Within DFT-LDA, chalcopyrite silver aluminum selenide is found to have an average volume per atom of 23.3 Å^3/atom. As measured, AgAlSe2 (I-42d) has a volume of 23.83 Å³/atom (diffraction).
Within PBE0, La₃LuSe₆ (space group Pnnm) (on the r2SCAN+rVV10 structure) is found to have a theoretical band gap E_g of 1.66 eV. As measured, La3LuSe6 (Pnnm) has a band gap of 1.26 eV (powder, diffuse reflectance).
Within PBE0, cesium carbonate (space group P2₁/c) is found to have a lattice parameter a of 6.193 Å, a cell parameter along the b axis of 10.469 Å, a cell parameter along the c axis of 8.185 Å and an angle β between lattice vectors a and c of 94.60 deg.
Within r2SCAN meta-GGA, 9R-barium ruthenate (space group R-3m) is found to have an average volume per atom of 13.8 Å^3/atom. Experimentally, it has a volume of 13.78 Å³/atom (diffraction).
Within MS2, Ru₂MnGe (space group Fm-3m) is found to have an E_f of -0.40 eV per atom.
cubic silver tungstate was studied in GGA-PBEsol, where its lattice parameter a equals 9.269 Å. Experimentally, it has a = 9.335 Å (powder X-ray diffraction).
stannite-type CZTSe (on the r2SCAN structure) was studied in HISS, where its theoretical band gap E_g equals 1.01 eV. When Cu2ZnSnSe4 (kesterite, I-4) is measured, the band gap is 1.0 eV (approximate value).
Within revTPSS, yttrium nickel borocarbide (space group I4/mmm) is found to have an incompressibility of 198 GPa. In the lab, YNi2B2C (I4/mmm) shows a bulk modulus of 180 GPa (body-centred tetragonal borocarbide, single crystal, resonant ultrasound spectroscopy).
zircon-type scandium phosphate (space group I4₁/amd) was studied in vdW-DF3-opt2, where its average volume per atom equals 10.5 Å^3/atom. Experimentally, it has a volume of 10.43 Å³/atom (diffraction).
rocksalt lithium bromide (space group Fm-3m) (on the r2SCAN structure) was studied in CAM-B3LYP, where its theoretical direct gap E_g^dir equals 9.17 eV. In the lab, LiBr (Fm-3m) shows a band gap of 7.6 eV (NaCl structure).
Ba₄B₁₁O₂₀F (space group Cmc2₁) was studied in r2SCAN+D3, where its theoretical band gap E_g equals 5.65 eV.
orthorhombic lanthanum indate was studied in SCAN, where its E_f equals -2.81 eV per atom.